Mo2 O11 V2 (C2/c) by r2SCAN+U → average volume per atom 17.0 Å^3/atom
Al3 As1 Te3 (Cm) by r2SCAN+rVV10 → average volume per atom 28.7 Å^3/atom
Al4 Au3 Ho2 Si2 (Cmmm) by DFT (r2SCAN) → average volume per atom 18.8 Å^3/atom
famatinite Cu₃SbS₄ (I4̄2m) by DFT-PBEsol → average volume per atom 18.9 Å^3/atom; vs expt.: volume = 19.49 Å³/atom (diffraction)